{"compound": "monoclinic CsRbOsO₂F₄", "space_group": "Cm", "system": "ε_biax = +3% in the (001) plane", "method": "DFT-HSE06", "calculated smallest valence-to-conduction band gap at the same k-point [eV]": 3.218}
{"compound": "thortveitite (Sc2Si2O7)", "space_group": "C2/m", "system": "+3% biaxial strain in the (100) plane, other dimensions held", "method": "DFT-HSE06", "calculated smallest valence-to-conduction band gap at the same k-point [eV]": 6.121, "E(ε) − E(0) [meV per atom]": 23.64, "half-trace of the in-plane stress tensor (compression negative) [GPa]": 10.43}
{"compound": "Na2LaTlI6", "space_group": "R3", "system": "at 3 GPa", "method": "DD-RSH-CAM", "calculated smallest valence-to-conduction band gap at the same k-point [eV]": 4.402}
{"compound": "rhombohedral Sb₂Se₂Te", "space_group": "R3̄m", "system": "-3% uniaxial deformation along [112̄0]", "method": "HSE06+D3(BJ)", "calculated smallest valence-to-conduction band gap at the same k-point [eV]": 0.405, "E(ε) − E(0) [meV per atom]": 5.653, "uniaxial stress σ (positive in tension) [GPa]": -2.260}
{"compound": "cubic LiHfRhSn", "space_group": "F4̄3m", "method": "DFT-HSE06", "calculated smallest valence-to-conduction band gap at the same k-point [eV]": 2.332}
{"compound": "trigonal MgCdZn₂S₄", "space_group": "P3m1", "method": "DFT-HSE06", "calculated smallest valence-to-conduction band gap at the same k-point [eV]": 2.843}
{"compound": "Ba3Mg2Cu2P4", "space_group": "P-3m1", "system": "on the lattice of Ba3Mg2Cu2As4", "method": "evGW@r²SCAN", "calculated smallest valence-to-conduction band gap at the same k-point [eV]": 1.320}
{"compound": "NaS", "space_group": "R3m", "method": "PBEsol+D3+SOC", "calculated smallest valence-to-conduction band gap at the same k-point [eV]": 1.002}
{"compound": "monoclinic Ag₂ZnSnS₃Se", "space_group": "Cm", "method": "GW (G0W0 from HSE06)", "calculated smallest valence-to-conduction band gap at the same k-point [eV]": 1.413}
{"compound": "CdSnP2", "space_group": "I-42d", "system": "on the lattice of CdGeP2", "method": "DFT (LDA)", "calculated smallest valence-to-conduction band gap at the same k-point [eV]": 0.842, "experimental value": "unstrained CdSnP2 (I-42d): band gap 1.17 eV"}
{"compound": "MgCd2Hg2Se5", "space_group": "I-4m2", "method": "r²SCAN+rVV10+SOC", "calculated smallest valence-to-conduction band gap at the same k-point [eV]": 0.378}
{"compound": "orthorhombic KRb₃Cl₄F₄", "space_group": "Amm2", "system": "+1.8% shear deformation between [001] and [100]", "method": "DFT-HSE06", "calculated smallest valence-to-conduction band gap at the same k-point [eV]": 4.772, "E(ε) − E(0) [meV per atom]": 0.072, "stress in shear [GPa]": 0.050}
{"compound": "NaGaPbO4", "space_group": "I-4", "system": "on the lattice of NaGaGeO4", "method": "DFT-HSE06", "calculated smallest valence-to-conduction band gap at the same k-point [eV]": 3.068}
{"compound": "monoclinic YVO₄ (yttrium orthovanadate)", "space_group": "P2/c", "system": "in the InVO₄ lattice", "method": "r²SCANh", "calculated smallest valence-to-conduction band gap at the same k-point [eV]": 3.331, "experimental value": "unstrained YVO4 (zircon, I41/amd): band gap 3.8 eV (single crystal, optical absorption and reflectance)"}
{"compound": "R-niobium(V) oxide", "method": "DFT-HSE06", "calculated smallest valence-to-conduction band gap at the same k-point [eV]": 4.540, "experimental value": "Nb2O5 (orthorhombic, Pbam): band gap 3.5 eV"}
{"compound": "triclinic Li₂Sr₂BrCl₅", "space_group": "P1", "method": "DFT-HSE06", "calculated smallest valence-to-conduction band gap at the same k-point [eV]": 6.264}